Simulation summary

With PBEsol, we obtain for AlNb6Sb [Pm-3] an average volume per atom of 17.9 Å³ per atom.
When unstrained Cl6Cs2LiSc (R-3m) is measured, the volume is 27.66 Å³/atom (diffraction). With PET-MAD-S 1.6 (machine-learned potential), we obtain for Cl6Cs2LiSc [R-3m] (+3.6% (10-10) biaxial strain) an average volume per atom of 29.1 Å³ per atom.
With PBE, we obtain for ordered AlAs0.5Sb0.5 [C222] (-4.5% uniaxial deformation along [100]) an average volume per atom of 26.4 Å³ per atom.
Calculations on As2GaIn3Sb2 [P3m1] with r2SCAN yield an average volume per atom of 30.3 Å³ per atom.
Calculations on As3BiIn12P6Sb2 [P1] with PBEsol yield an average volume per atom of 28.5 Å³ per atom.
With SevenNet-l3i5 (machine-learned potential), we obtain for ordered RuSi0.25Ge0.75 [Pm] (6 GPa) an average volume per atom of 14.4 Å³ per atom.
Calculations on AsF2KSr2 [P-6m2] (2 GPa) with MACE-MPA-0 (machine-learned potential) yield an average volume per atom of 23.9 Å³ per atom.
Experiment gives unstrained Ba2OTe (P4/nmm) a volume of 31.49 Å³/atom (200 K, diffraction). With PBE, we obtain for Ba2OTe [R-3m] (+1.5% (11-20) biaxial strain) an average volume per atom of 31.5 Å³ per atom.
Calculations on AuIrTi6 [Pm-3] with PBEsol yield an average volume per atom of 15.6 Å³ per atom.
Calculations on LiBSe2 [R3m] with PBE yield an average volume per atom of 18.5 Å³ per atom.
When In2S3 (R-3c) is measured, the volume is 21.83 Å³/atom (diffraction). Calculations on gamma-In2S3 with PBE+D3(BJ) yield an average volume per atom of 22.5 Å³ per atom.
With PBEsol, we obtain for NbSi8TaW2 [Cmmm] (50% unlike-species pairs, Cmmm ordering) an average volume per atom of 13.9 Å³ per atom.
Calculations on AlAs3Ti2 [P-6m2] with PET-OMat-S (machine-learned potential) yield an average volume per atom of 18.1 Å³ per atom.
With PET-OMAD-S (machine-learned potential), we obtain for ordered Na0.5Li0.5S [P63/mmc] (-0.8% uniaxial deformation along [1-100]) an average volume per atom of 19.0 Å³ per atom.
With PET-OMat-S (machine-learned potential), we obtain for Fe2Mn [P-3m1] (remark: not the ground state) an average volume per atom of 11.0 Å³ per atom.
Calculations on Hf2ZrGeO8 [P2/m] with PBEsol yield an average volume per atom of 11.7 Å³ per atom.
As measured, unstrained Cr2O7Rb2 (C2/c) has a volume of 17.69 Å³/atom (diffraction). Calculations on Cr2O7Rb2 [C2/c] (-1.5% uniaxial deformation along [010]) with PET-OMat-S (machine-learned potential) yield an average volume per atom of 19.1 Å³ per atom.
Experiment gives AgCuSe (Pmmn) a volume of 17.57 Å³/atom (diffraction). Calculations on AgCuSe [Cmcm] with MACE-MPA-0+D3(BJ) (machine-learned potential) yield an average volume per atom of 19.3 Å³ per atom.
When unstrained SiO2 (P41212) is measured, the volume is 14.11 Å³/atom (10 K, diffraction). Calculations on α-cristobalite SiO2 [P41212] (+1.2% uniaxial strain along [100]) with BKS (force field) yield an average volume per atom of 13.3 Å³ per atom.
Experimentally, NZr (Fm-3m) has a volume of 11.99 Å³/atom (diffraction). Calculations on rock-salt NZr with PBEsol (remark: doubtful) yield an average volume per atom of 11.7 Å³ per atom.
Calculations on AlCu2Pt [C2/m] (+2% uniaxial deformation along [100]) with PBE yield an average volume per atom of 13.6 Å³ per atom.
Calculations on Al4As2NSb [Pm] with PBE yield an average volume per atom of 20.7 Å³ per atom.
Measurements on O4WZn (P2/c) find a volume of 11.03 Å³/atom (diffraction). With MACE-MPA-0 (machine-learned potential), we obtain for wolframite-type O4WZn an average volume per atom of 11.6 Å³ per atom.
Experimentally, unstrained CuLaOSe (P4/nmm) has a volume of 18.19 Å³/atom (diffraction). Calculations on CuLaOSe [P4/nmm] (+2% (110) biaxial strain) with BLYP yield an average volume per atom of 20.1 Å³ per atom.